cubic LaAlO3 (Pm-3m), at 9 GPa by DFT (LDA) -> unit cell dimension a 3.697 Å, ρ 7.029 g/cm³, avg. NN distance r_NN 2.002 Å, minimum distance from Al to any other atom 1.848 Å [expt.: LaAlO3 (cubic, Pm-3m) at ambient pressure: a = 3.792 Å (cubic cell); LaAlO3 (perovskite, R-3c) at ambient pressure: density = 6.532 g/cm³ (from unit-cell volume)]
RuFe2Pd (P4/mmm), -0.8% biaxial strain in the (001) plane by DFT-PBE (remark: doubtful) -> unit cell dimension a 3.025 Å, length of lattice vector c 5.924 Å, ρ 9.780 g/cm³, avg. NN distance r_NN 2.586 Å, shortest Fe–neighbor distance in the first coordination shell 2.571 Å, distance from iron to the furthest atom in its first coordination sphere 3.071 Å
Na14MnNiO9 (P3) by PBE+U -> unit cell dimension a 6.685 Å, length of lattice vector c 9.429 Å
LaY3Pt4Bi4 (Cm), +2.4% biaxial strain in the (001) plane by DFT-PBEsol -> unit cell dimension a 16.10 Å, unit-cell edge length b 4.855 Å, length of lattice vector c 8.049 Å, ρ 10.84 g/cm³, avg. NN distance r_NN 2.874 Å, shortest La–neighbor distance in the first coordination shell 2.948 Å
CuVO2F2 (P21/c) by PBE+U -> unit cell dimension a 7.119 Å, unit-cell edge length b 5.217 Å, length of lattice vector c 7.228 Å, interaxial angle β in the conventional cell 101.9 deg
NbMoN2 (P-3m1), +3% biaxial strain in the (0001) plane by DFT-PBEsol -> unit cell dimension a 3.017 Å, length of lattice vector c 10.69 Å, ρ 8.549 g/cm³, avg. NN distance r_NN 2.187 Å, shortest Mo–neighbor distance in the first coordination shell 2.173 Å, distance from molybdenum to the furthest atom in its first coordination sphere 2.183 Å
CdGe2I6 (P-3m1), +3% biaxial strain in the (0001) plane by rev-vdW-DF2 -> unit cell dimension a 4.372 Å, length of lattice vector c 20.26 Å, ρ 5.047 g/cm³, avg. NN distance r_NN 3.044 Å, shortest Ge–neighbor distance in the first coordination shell 3.046 Å, distance from germanium to the furthest atom in its first coordination sphere 3.048 Å
CdMgZn2Se4 (P-42m), +2.4% biaxial strain in the (110) plane by DFT-PBE -> unit cell dimension a 5.910 Å, length of lattice vector c 6.111 Å, ρ 4.542 g/cm³, avg. NN distance r_NN 2.553 Å, shortest Cd–neighbor distance in the first coordination shell 2.681 Å, distance from cadmium to the furthest atom in its first coordination sphere 2.698 Å
DyCr5Fe2Cu5 (Imm2) by DFT-PBE -> unit cell dimension a 4.818 Å, unit-cell edge length b 8.400 Å, length of lattice vector c 8.501 Å
perovskite-type GdRh3B by DFT-PBEsol -> unit cell dimension a 4.163 Å, ρ 10.97 g/cm³, avg. NN distance r_NN 2.254 Å [expt.: a = 4.183 Å (diffraction)]
CoAsO3 (R3c), +1% biaxial strain in the (0001) plane by DFT-PBEsol -> unit cell dimension a 5.297 Å, length of lattice vector c 12.94 Å, ρ 5.766 g/cm³, avg. NN distance r_NN 1.913 Å, shortest O–neighbor distance in the first coordination shell 1.907 Å, distance from oxygen to the furthest atom in its first coordination sphere 1.950 Å
GaTaO4 (P3121) by DFT (LDA) -> unit cell dimension a 5.432 Å, length of lattice vector c 11.91 Å, ρ 5.152 g/cm³, avg. NN distance r_NN 1.816 Å
NbMoO5 (I4mm), at 5 GPa by DFT-PBEsol -> unit cell dimension a 5.197 Å, length of lattice vector c 9.061 Å, ρ 3.649 g/cm³, avg. NN distance r_NN 1.845 Å, average distance from the Nb site to its 5 nearest neighbors 1.905 Å
TiTa3Mo4 (Cmm2) by DFT-r2SCAN -> unit cell dimension a 3.207 Å, unit-cell edge length b 4.639 Å, length of lattice vector c 17.87 Å, ρ 12.17 g/cm³, avg. NN distance r_NN 2.709 Å, shortest Mo–neighbor distance in the first coordination shell 2.670 Å
ordered Ga0.75Al0.25N (P3m1), -1.5% uniaxial strain along [0001] by DFT-PBE -> unit cell dimension a 3.204 Å, length of lattice vector c 10.23 Å, ρ 5.332 g/cm³, avg. NN distance r_NN 1.936 Å, shortest Ga–neighbor distance in the first coordination shell 1.953 Å, distance from gallium to the furthest atom in its first coordination sphere 1.968 Å
DyGdAl (Pnma) by PBE+U -> unit cell dimension a 6.560 Å, unit-cell edge length b 5.169 Å, length of lattice vector c 9.525 Å